[r2SCAN] SrCoMnN2 in #7: magnetic moment = 0.00 μ_B/atom
[HSE06+D3] BN in #55: volume = 5.9 A^3/atom; vs observed: BN (F-43m): volume = 5.91 Å³/atom (diffraction)
[r2SCAN+rVV10] CmPS3 in #14: calculated density = 5.08 g/cm^3, E_compound − E_competing phases = 78 meV/atom, E_coh per atom = 4.62 eV/atom
[r2SCAN+U] CrV3O6 in Ia-3: calculated density = 4.85 g/cm^3, E_compound − E_competing phases = -2 meV/atom
[r2SCAN+rVV10] BaPbGe in P2/m: B0 = 41 GPa
[r2SCAN+rVV10] PtGaTaTe5 in C2/m (remark: the magnetic order is undecided): magnetic moment = 0.04 μ_B/atom
[r2SCAN] MgCo in #123: calculated density = 4.45 g/cm^3, E_compound − E_competing phases = 85 meV/atom, E_coh per atom = 3.13 eV/atom, N(EF) = 0.44 per eV per atom
[r2SCAN+rVV10] ScGaTe2Se in P63/mmc: theoretical energy gap = 0.00 eV
[HSE06] Cs2CoFe2O6 in #8: enthalpy of formation = -1.55 eV/atom
[r2SCAN+rVV10] Y2RuO7 in #2 (remark: the magnetic order is undecided): maximum on-site magnetic moment = 1.57 Bohr magnetons, saturation magnetic polarisation Js = 0.00 T, energy gain of the FM state over the most stable alternative spin configuration = -18 meV per magnetic atom
[r2SCAN+U] Co2InAlO6 in #146: calculated density = 6.20 g/cm^3, E_compound − E_competing phases = 104 meV/atom
[r2SCAN+rVV10] YBiHfO5 in #14: calculated density = 8.19 g/cm^3, E_compound − E_competing phases = 42 meV/atom, E_coh per atom = 6.56 eV/atom
[r2SCAN] VPdAu in #5: magnetic moment = 0.00 μ_B/atom
[HSE06] TeO2 in #14: theoretical minimum direct band gap = 4.08 eV; vs observed: TeO2 (alpha-TeO2 (paratellurite), P41212): smallest direct gap = 3.79 eV (powder, diffuse reflectance spectroscopy)
[r2SCAN] Ru3Si in #123: magnetic moment = 0.00 μ_B/atom
[r2SCAN+rVV10] FeSc2RuTe6 in #22: maximum on-site magnetic moment = 3.44 Bohr magnetons, saturation magnetic polarisation Js = 0.00 T, abs(P(EF)) = 0.00 %, energy gain of the FM state over the most stable alternative spin configuration = -39 meV per magnetic atom
[r2SCAN] La2Co4Cu5Ag in #12 (remark: the magnetic order is undecided): maximum on-site magnetic moment = 1.87 Bohr magnetons, saturation magnetic polarisation Js = 0.35 T, abs(P(EF)) = 23 %, energy gain of the FM state over the most stable alternative spin configuration = 1 meV per magnetic atom
[r2SCAN] ZnAl2Se4 in P-42c: G = 9 GPa, Young's modulus E = 23 GPa
[r2SCAN+rVV10] AgAuCF6 in #4: calculated density = 5.74 g/cm^3, E_compound − E_competing phases = 54 meV/atom, E_coh per atom = 3.76 eV/atom, N(EF) = 0.09 per eV per atom
[HSE06] NiCoMnMo4B7N7S8Cl6 in #147: theoretical minimum direct band gap = 1.85 eV
[r2SCAN+U] NiCr2ZrO6 in P2/c: magnetic moment = 0.00 μ_B/atom
[r2SCAN] Ca4Fe5VO14 in #28: magnetisation with non-collinear order allowed = 0.08 T, stabilization energy of the lowest collinear or noncollinear state relative to the ferromagnet = 248 meV per magnetic atom
[r2SCAN] KNiP2O7 in #14: enthalpy of formation = -2.10 eV/atom
[HSE06] Cs4CI3 in #166: ω of the strongest Raman line (ω > 50 cm⁻¹, HSE06) = 132 1/cm, HSE06 Raman efficiency of the most intense line above 50 cm⁻¹ = 81.7 10⁻⁹ per cm and steradian, sum of HSE06 scattering efficiencies of all Raman peaks above 50 cm⁻¹ excluding longitudinal optical phonons = 171.7 10⁻⁹ per cm and steradian, area of the most intense Raman band as a percentage of the total spectral area (HSE06) = 48 %, HSE06 maximum zone-center phonon frequency without the non-analytical term correction = 1887 1/cm